formula  space group  system  measured  functional  remark  maximum local spin moment [μ_B]
BaCo2F6  P-31m, no. 162  (11-20)-oriented surface, 10.6 Å thin film  -  DFT (r2SCAN)  -  2.677
Sr2LaNbN4  Pmn21, no. 31  neutral lanthanum self-interstitial (La_i), 32 atoms per supercell  -  DFT (r2SCAN)  -  0.116
Ba2V3O9  P21  Cr substituting for V (site 3 of 3), 1 in 6  -  r2SCAN+rVV10  doubtful: differences from other cells or methods may come from unequal k-meshes, smearings or other settings  2.423
V5O12  P1, no. 1  -  -  DFT (PBEsol)  -  0.424
SrAg2RhF8  P2/m  -  -  HSE12s  -  0.341
Sr2Ta2O7 (strontium pyrotantalate)  C2/m, no. 12  chlorine incorporated on the oxygen sublattice (Cl_O) (3-fold site), 1 out of 21  -  SCAN+rVV10  doubtful: differences from other cells or methods may come from unequal k-meshes, smearings or other settings  0.480
Ca2NiWO6  P21/c, no. 14  -  ordered moment 1.94 μB (for Ni, 10 K, neutron powder diffraction)  optPBE-vdW  -  1.562
CrVO4-type PVO4  Cmcm, no. 63  -  ordered moment 0.8 μB (for V, at 2 K, by neutron diffraction, on a powder)  vdW-DF2  not the ground state  1.838